| Crystal | Space group | System | Method | Calculated band gap [eV] | experiment |
|---|---|---|---|---|---|
| IrPt₂Al₃ | Cmmm, No. 65 | - | HSE | 0.0 | - |
| BaSr | P63/mmc | - | HISS+SOC | 0.0 | - |
| Cd₂HgZn₂S₅ | R3m, No. 160 | - | HISS | 2.2 | - |
| Ga₂Al₅As₂Sb₅ | R3m, No. 160 | +2.4% uniaxial deformation along [0001] | Hartree-Fock | 6.1 | - |
| LaCoZnGa₂ | I4̄m2, No. 119 | - | LAK | 0.0 | - |
| LaRh₂B₂C | I4/mmm, No. 139 | - | PBEsol+DMFT | 0.0 | - |
| SnSi3 | Cm | - | HISS+SOC | 0.8 | - |
| ordered Mg₀.₇₅Zn₀.₂₅O | P6̄m2, No. 187 | - | HSE | 4.1 | - |
| HfCuSi2 | P4/nmm | +2.4% biaxial strain in the (001) plane, other dimensions held | GGA-PBEsol | 0.0 | - |
| MoSi₅Sn₆ | P3m1, No. 156 | - | WC | 0.0 | - |
| V3CuAg | Cmcm | - | DFT-LDA | 0.0 | - |
| ZnAlSbTe | R3m, No. 160 | -2% uniaxial deformation along [11̄00] | LC-ωPBE | 6.2 | - |
| Co₄S₃OCl₄ | P3m1, No. 156 | - | GGA-PBEsol | 0.4 | - |
| ZnCdHfO₄ | Amm2, No. 38 | - | DD-RSH-CAM | 4.4 | - |
| Ta2ZnC | R-3m | - | r²SCAN+D3(BJ) | 0.0 | - |
| B₄N₃P | Cm, No. 8 | under biaxial strain of -1.5% in the (001) plane | evGW0@r²SCAN | 1.7 | - |
| Pb5SeTe4 | C2/m | - | r²SCAN | 1.0 | - |
| Sr2SnPbSi | Pm | -1.2% biaxial strain in the (010) plane | HSE | 0.0 | - |
| TaPt | R3̄m, No. 166 | - | HSE | 0.0 | TaPt (phase not stated): band gap = 0 eV (a metal, no gap) |
| LaTiPt2Al | I-4m2 | on the lattice of SrTiPt2Al | r²SCAN | 0.0 | - |
| CsAgSn₂O₃ | C2, No. 5 | - | rev-vdW-DF2 | 1.1 | - |
| In₄N₂PSb | P3m1, No. 156 | (0001) biaxial strain, ε∥ = -3%, ε⊥ = 0 | r²SCAN+D3(BJ)-ATM | 0.0 | - |
| CaFe2Al3 | P4/mmm | +3.38% shear strain between [110] and [001] | PBEsol+DMFT | 0.0 | - |
| rock-salt calcium monotelluride | - | (110) biaxial strain, ε∥ = +4.5%, ε⊥ = 0 | r²SCAN | 2.0 | unstrained CaTe (Fm-3m): optical gap = 4.1 eV |
| Mo₃S₂Se₃Te | Cm, No. 8 | - | GW (G0W0 from r²SCAN) | 1.2 | - |
| BaSc₂S₂Se₂ | Cccm, No. 66 | - | r²SCAN0 | 4.3 | - |
| GaAl₄PAs₄ | Imm2, No. 44 | at 3 GPa | DD-RSH-CAM | 2.3 | - |
| Sc₂S₂Se | Immm, No. 71 | +1% uniaxial deformation along [001] | M06 | 2.9 | - |
| NbTiZnIn | P4mm | - | HSE | 0.0 | - |
| Ti4MoWAl6 | C2/m | +1.6% uniaxial strain along [010] | HSE | 0.0 | - |
| NaBrCl₂ | P6₃/mmc, No. 194 | - | HSE | 3.2 | - |
| CoTeI | Pmmn | at 2 GPa | PBEsol+DMFT | 0.0 | - |